DFT results

PBEsol gives tetragonal ordered Mg$_{0.25}$Cd$_{0.25}$Zn$_{0.5}$O in P$\bar{4}$m2, No. 115 (superlattice with a 1 + 1 repeat) (remark: doubtful: it includes the strain energy of another functional's geometry) an energy of formation of -1.62 eV/atom.
PBEsol gives rhombohedral ScInB$_2$O$_6$ in R$\bar{3}$, No. 148 (superlattice with a 1 + 1 repeat) an energy of formation of -2.63 eV/atom.
PBEsol predicts that tetragonal HgZnSiSe$_2$S$_2$ in P$\bar{4}$, No. 81 (superlattice with a 2 + 2 repeat) has an energy of formation of -0.48 eV/atom.
PBE+D3(BJ) gives BaCaAl4Pb2Si2 in P3m1 (2 + 2 superlattice) (remark: doubtful: it includes the strain energy of another functional's geometry) an energy of formation of -0.12 eV/atom.
LDA predicts that ScNbRuFe in P4mm (remark: doubtful: it includes the strain energy of another functional's geometry) has an energy of formation of -0.37 eV/atom.
r2SCAN predicts that trigonal ordered CsTaSe$_{1.5}$S$_{1.5}$ in P3m1, No. 156 (superlattice with a 2 + 2 repeat) has an energy of formation of -1.27 eV/atom.
r2SCAN predicts that monoclinic intermetallic Nb$_2$W$_4$IrPt in Pm, No. 6 has an energy of formation of -0.14 eV/atom.
LDA predicts that tetragonal indium lithium oxide InLiO in P4/mmm, No. 123 (remark: doubtful: it includes the strain energy of another functional's geometry) has an energy of formation of -1.29 eV/atom.
LDA predicts that tetragonal ordered Ta$_2$Mo$_{0.5}$W$_{0.5}$Co in P4/mmm, No. 123 (superlattice with a 1 + 1 repeat) (remark: doubtful: it includes the strain energy of another functional's geometry) has an energy of formation of -0.08 eV/atom.
PET-OMat-S (machine-learned potential) gives monoclinic nickel tin bismuth antimonide Ni$_3$Sn$_2$BiSb in Pm, No. 6 (superlattice with a 2 + 2 repeat) an energy of formation of -0.15 eV/atom.
rev-vdW-DF2 gives an isolated sheet of SrPbPI an energy of formation of -0.98 eV/atom.
r2SCAN gives monoclinic ordered InAs$_{0.25}$P$_{0.25}$Sb$_{0.5}$ in Pm, No. 6 (superlattice with a 1 + 1 repeat) an energy of formation of -0.26 eV/atom.
LDA gives tetragonal Zn$_2$GeSe$_2$S$_2$ in P$\bar{4}$2m, No. 111 (superlattice with a 2 + 2 repeat) an energy of formation of -0.57 eV/atom.
r2SCAN gives rhombohedral Nb$_2$NO in R$\bar{3}$m, No. 166 (remark: doubtful: it includes the strain energy of another functional's geometry) an energy of formation of -1.43 eV/atom.
r2SCAN gives orthorhombic CsSnIClBr in Pmmm, No. 47 (superlattice with a 1 + 1 repeat) an energy of formation of -1.41 eV/atom.
SevenNet-l3i5 (machine-learned potential) gives an isolated sheet of gallium antimonide GaSb (remark: doubtful: it includes the strain energy of another functional's geometry) an energy of formation of 0.19 eV/atom.
PBE predicts that orthorhombic Ti$_2$Ta$_2$CN in Cmm2, No. 35 (superlattice with a 2 + 2 repeat) has an energy of formation of -0.87 eV/atom.
LDA gives cubic intermetallic Ni$_2$MnIn in Fm$\bar{3}$m, No. 225 (remark: doubtful: it includes the strain energy of another functional's geometry) an energy of formation of 0.00 eV/atom. Measurements on it find a formation enthalpy of -97.99 kJ/mol (298 K, direct reaction calorimetry).
PBEsol predicts that orthorhombic ordered Hf$_{0.5}$Ti$_{0.5}$VSi$_4$ in Amm2, No. 38 has an energy of formation of -0.50 eV/atom.
PBEsol predicts that Li4Ag2BiSb in P-4m2 (2 + 2 superlattice) has an energy of formation of -0.42 eV/atom.
PET-OMAD-S (machine-learned potential) gives rhombohedral Cs$_2$CdPbBr$_3$Cl$_3$ in R$\bar{3}$m, No. 166 (superlattice with a 2 + 2 repeat) an energy of formation of -1.46 eV/atom.
r2SCAN gives MoSSe in P-6m2 (remark: doubtful: it includes the strain energy of another functional's geometry) an energy of formation of -0.85 eV/atom.
r2SCAN predicts that orthorhombic manganese platinum selenide MnPtSe$_2$ in Pmma, No. 51 (remark: doubtful: it includes the strain energy of another functional's geometry) has an energy of formation of -0.28 eV/atom.
r2SCAN predicts that hexagonal lanthanum germanide LaGe$_2$ in P6/mmm, No. 191 has an energy of formation of -0.71 eV/atom.